DFT results

MgLu2O4 (I4/mmm); PBE; density ρ: 8.950 g/cm^3; unit cell dimension a: 3.759 Å; c lattice constant: 11.51 Å; mean Lu-site bond distance (CN = 9): 2.523 Å
HfTaNbSi3 (I4mm); PBEsol; density ρ: 8.633 g/cm^3; average nearest-neighbor distance ⟨dNN⟩: 2.561 Å; unit cell dimension a: 3.651 Å; c lattice constant: 15.48 Å; mean Si-site bond distance (CN = 6): 2.582 Å
ZnCr2O2Se2 (Cm), spin polarisation off; PBEsol; density ρ: 6.149 g/cm^3; average nearest-neighbor distance ⟨dNN⟩: 2.036 Å
CaS2 (I4/mmm); r2SCAN; density ρ: 2.376 g/cm^3; average nearest-neighbor distance ⟨dNN⟩: 2.399 Å; unit cell dimension a: 3.813 Å; c lattice constant: 10.02 Å; average S-site bond length (first coordination sphere): 2.147 Å
ZrSSe (P3m1); PBE+D3(BJ); density ρ: 4.850 g/cm^3; average nearest-neighbor distance ⟨dNN⟩: 2.598 Å; unit cell dimension a: 3.685 Å; c lattice constant: 5.886 Å; mean Zr-site bond distance (CN = 6): 2.622 Å
NbNiSi2 (Pmm2); PBEsol; density ρ: 6.350 g/cm^3; average nearest-neighbor distance ⟨dNN⟩: 2.411 Å; unit cell dimension a: 3.548 Å; b lattice parameter: 13.18 Å; c lattice constant: 4.649 Å; average Nb-site bond length (first coordination sphere): 2.788 Å
Li4BN2Cl (P4/mmm); PBEsol; density ρ: 1.238 g/cm^3; average nearest-neighbor distance ⟨dNN⟩: 1.873 Å; unit cell dimension a: 4.186 Å; c lattice constant: 7.812 Å; mean Li-site bond distance (CN = 2): 2.094 Å
calcite-type AlBO3 (R-3c); PBE; density ρ: 3.493 g/cm^3; average nearest-neighbor distance ⟨dNN⟩: 1.498 Å; unit cell dimension a: 4.505 Å; c lattice constant: 13.92 Å; mean Al-site bond distance (CN = 6): 1.946 Å; vs experiment: a = 4.464, c = 13.745 Å (diffraction)
CsPbSnBr5 (Fmmm); PBE; density ρ: 4.790 g/cm^3; average nearest-neighbor distance ⟨dNN⟩: 3.005 Å; unit cell dimension a: 12.13 Å; b lattice parameter: 12.16 Å; c lattice constant: 16.15 Å; average Br-site bond length (first coordination sphere): 3.004 Å
Ba2YTaO6 (Fm-3m), ε_[110] = -2%, uniaxial; PBE; density ρ: 6.960 g/cm^3; average nearest-neighbor distance ⟨dNN⟩: 2.217 Å; shortest bond length from O to its first coordination sphere: 2.002 Å; longest O bond length in the first coordination shell: 2.254 Å; mean transverse strain ε_trans: 0.575 %
Y5Al3O12 (P-1); PBE; density ρ: 5.186 g/cm^3; average nearest-neighbor distance ⟨dNN⟩: 1.997 Å; unit cell dimension a: 5.301 Å; b lattice parameter: 5.568 Å; c lattice constant: 7.786 Å; average Y-site bond length (first coordination sphere): 2.328 Å
Mg (Fm-3m); PBEsol; density ρ: 1.785 g/cm^3; average nearest-neighbor distance ⟨dNN⟩: 3.174 Å; unit cell dimension a: 4.489 Å; mean Mg-site bond distance (CN = 12): 3.174 Å; vs experiment: Mg (hcp, P63/mmc): density 1.738 g/cm³ (293 K)
LaLuAl2O6 (Pmma), Pmma ordering, 67% unlike pairs; PBE; density ρ: 7.231 g/cm^3; average nearest-neighbor distance ⟨dNN⟩: 1.989 Å; unit cell dimension a: 7.522 Å; b lattice parameter: 5.313 Å; c lattice constant: 5.331 Å
Ca2NCl (P-3m1); PBEsol; density ρ: 2.881 g/cm^3; average nearest-neighbor distance ⟨dNN⟩: 2.550 Å; unit cell dimension a: 3.566 Å; c lattice constant: 6.783 Å; mean Cl-site bond distance (CN = 6): 2.970 Å
Mg5HgS3Te3 (P3m1); r2SCAN; density ρ: 3.901 g/cm^3; average nearest-neighbor distance ⟨dNN⟩: 2.578 Å; unit cell dimension a: 4.319 Å; c lattice constant: 21.11 Å; mean Mg-site bond distance (CN = 4): 2.659 Å
ordered W0.25Mo0.75Se2 (Imm2); rev-vdW-DF2; density ρ: 7.438 g/cm^3; average nearest-neighbor distance ⟨dNN⟩: 2.541 Å; unit cell dimension a: 3.303 Å; b lattice parameter: 26.07 Å; c lattice constant: 5.721 Å; mean Se-site bond distance (CN = 3): 2.541 Å
NiCu2 (I4/mmm); PBE; density ρ: 8.909 g/cm^3; average nearest-neighbor distance ⟨dNN⟩: 2.517 Å; unit cell dimension a: 2.539 Å; c lattice constant: 10.74 Å; mean Ni-site bond distance (CN = 12): 2.525 Å
IrS2 (P-3m1); PBE+D3(BJ); density ρ: 8.466 g/cm^3; average nearest-neighbor distance ⟨dNN⟩: 2.363 Å; unit cell dimension a: 3.509 Å; c lattice constant: 4.715 Å; min. NN distance for Ir: 2.363 Å; vs experiment: IrS2 (orthorhombic, Pnma): density 8.43 g/cm³
TaTe2 (Pnma); r²SCAN+D3(BJ); density ρ: 9.081 g/cm^3; average nearest-neighbor distance ⟨dNN⟩: 2.786 Å; unit cell dimension a: 6.678 Å; b lattice parameter: 3.554 Å; c lattice constant: 13.44 Å; mean Ta-site bond distance (CN = 8): 2.872 Å; vs experiment: TaTe2 (C2/m): density 9.4 g/cm³
MoTi2VO8 (Cmm2); PBE; density ρ: 4.755 g/cm^3; average nearest-neighbor distance ⟨dNN⟩: 1.913 Å; unit cell dimension a: 6.575 Å; b lattice parameter: 6.619 Å; c lattice constant: 5.948 Å; mean Mo-site bond distance (CN = 6): 1.988 Å
CsCl-type CsI (Pm-3m); PBEsol; density ρ: 4.716 g/cm^3; average nearest-neighbor distance ⟨dNN⟩: 3.902 Å; unit cell dimension a: 4.506 Å; mean I-site bond distance (CN = 8): 3.902 Å; vs experiment: density 4.526 g/cm³, a = 4.57 Å (298 K)
HfTi3Ge4Si4 (C2); r2SCAN; density ρ: 6.512 g/cm^3; average nearest-neighbor distance ⟨dNN⟩: 2.574 Å; unit cell dimension a: 8.508 Å; b lattice parameter: 4.974 Å; c lattice constant: 8.736 Å; lattice angle β of the conventional cell: 90.05 degrees
CoTe2 (P6_3/mmc); rev-vdW-DF2; density ρ: 7.524 g/cm^3; average nearest-neighbor distance ⟨dNN⟩: 2.570 Å; unit cell dimension a: 3.621 Å; c lattice constant: 12.21 Å; min. NN distance for Co: 2.570 Å; vs experiment: CoTe2 (marcasite, Pnnm): density 8 g/cm³ (from X-ray cell)
δ-WN; PBE; density ρ: 15.83 g/cm^3; average nearest-neighbor distance ⟨dNN⟩: 2.205 Å; unit cell dimension a: 2.867 Å; c lattice constant: 2.914 Å; mean W-site bond distance (CN = 6): 2.205 Å; vs experiment: density 15940 kg/m³ (hexagonal), a = 2.893, c = 2.826 Å (delta, hexagonal)